BLYP predicts that a (11-20)-oriented surface of C1 K1 N1 O1 (R3m, #160) (8.3 Å thick film) has a calculated direct gap Eg,dir of 4.498 eV. HSE06 predicts that a (10-10) film of Rb2NaRhBr6 (about 13 Å thick (on the ordered crystal's own axes), with Cs for the outermost Rb) has a calculated direct gap Eg,dir of 3.204 eV. TM predicts that a (11-20)-oriented surface of Al1 Ga2 In1 O6 (R-3, #148) (10.3 Å thick film) has a calculated direct gap Eg,dir of 2.327 eV. HSE06 gives a (110)-oriented surface of Ge3 Sn1 (I-42d, #122) (8.3-Å-thick slab passivated with hydrogen) a calculated direct gap Eg,dir of 1.696 eV. r²SCAN gives the (010) surface of Al5P4As (Cm) (3.9 Å film) a calculated direct gap Eg,dir of 2.670 eV. MS-B86bl gives a (100)-oriented surface of La1 O4 V1 (P4/nbm, #125) (11.5 Å thick film) a calculated direct gap Eg,dir of 3.260 eV. N12 predicts that a (001)-oriented surface of Ca2 F1 N1 (Fd-3m, #227) (7.4 Å thick film) has a calculated direct gap Eg,dir of 1.272 eV. PBEsol gives a (10-10)-oriented surface of Ag1 Cl3 Mg1 (P-31m, #162) (11.4 Å thick film) a calculated direct gap Eg,dir of 2.978 eV. HSE03 gives N3 Na1 (R-3m, #166) a calculated direct gap Eg,dir of 5.678 eV. PBEsol predicts that a (001)-oriented surface of Ca1 O2 (Immm, #71) (6.8 Å thick film) has a calculated direct gap Eg,dir of 1.898 eV. HSE06 gives a (001)-oriented surface of Pb1 Te4 Y2 (C2/m, #12) (20.4 Å thick film) a calculated direct gap Eg,dir of 1.128 eV. HSE06+D3 gives a sheet of α-ZrI2 (1 layer thick) a calculated direct gap Eg,dir of 0.871 eV. Experiment gives bulk ZrI2 (α (β-MoTe2 type), P21/m) a band gap of 0.1 eV (approximate, electrical). HISS gives the (100) surface of CsRb2MgBr5 (Immm) (5.2 Å film) a calculated direct gap Eg,dir of 5.275 eV. HSE03 gives a (11-20)-oriented surface of Al1 O6 Sc1 Y2 (R-3, #148) (10.9 Å thick film) a calculated direct gap Eg,dir of 5.015 eV. PBEsol predicts that a (11-20)-oriented surface of Cd3 S2 Te1 (P3m1, #156) (10.7 Å thick film) has a calculated direct gap Eg,dir of 1.149 eV. evGW0@r2SCAN gives a sheet of S8 Ti1 Zr3 (R-3m, #166) (1 layer thick) a calculated direct gap Eg,dir of 2.523 eV. mBEEF gives Cd1 In4 P4 Se1 (R3m, #160) a calculated direct gap Eg,dir of 0.986 eV. HSE06 predicts that a (001)-oriented surface of Bi1 Ca2 F1 (P21/c, #14) (13.8 Å thick film) has a calculated direct gap Eg,dir of 1.530 eV. HSE12 gives a (100)-oriented surface of Hg1 Te3 Zn2 (I-4m2, #119) (6.6 Å thick film) a calculated direct gap Eg,dir of 2.243 eV. LDA predicts that β-InSe has a calculated direct gap Eg,dir of 0.304 eV. Experimentally, it has a band gap of 1.27 eV (300 K, optical absorption). r2SCAN+D4 predicts that Au1 Ba2 N1 (R-3m, #166) has a calculated direct gap Eg,dir of 0.764 eV. r²SCAN gives NaBeSb (P63/mmc) a calculated direct gap Eg,dir of 1.927 eV. HSE06 predicts that a (11-20)-oriented surface of Al1 C1 O1 Y1 (P63mc, #186) (6.9 Å thick film) has a calculated direct gap Eg,dir of 2.303 eV. HSE06 predicts that Pb5SSe2Te2 (Immm) has a calculated direct gap Eg,dir of 0.774 eV.